Simulation summary

According to r2SCAN+U+rVV10, orthorhombic CoSnNbO6 (Pnc2) (spin-paired calculation) has a formation energy of -2.06 eV atom⁻¹.
At the r²SCAN level, the tetragonal TiW4SiB2(114) surface (I4/mcm) shows a surface energy σ of 3.29 J/m^2.
According to r²SCAN, tetragonal Fe3GaN4 (I-42m) has a magnetic moment of 0.00 Bohr magnetons per atom.
At the r2SCAN+rVV10 level, trigonal CuTi2SbO6 (P31m) shows a magnetic moment of 0.00 Bohr magnetons per atom.
According to r2SCAN+U, monoclinic YTiO3 (Cc) has a volume per atom of 12.2 Å³ per atom. As measured, YTiO3 (Pnma) has a volume of 11.55 Å³/atom (293 K, diffraction).
According to r2SCAN+rVV10, orthorhombic SnNbF6 (Cmce) has a magnetic moment of 0.00 Bohr magnetons per atom.
According to r²SCAN, monoclinic CuIr2O5 (P21) has a largest local moment of 0.51 Bohr magnetons, a volume magnetization μ0M of 0.14 T, a Fermi-level spin polarization magnitude of 17 % and an E(lowest non-FM order) − E(FM) of 18 meV per magnetic atom.
At the r2SCAN+rVV10 level, trigonal Y2Mn2Te5 (P-3) shows a largest local moment of 4.24 Bohr magnetons, a volume magnetization μ0M of 0.00 T and an E(lowest non-FM order) − E(FM) of -269 meV per magnetic atom.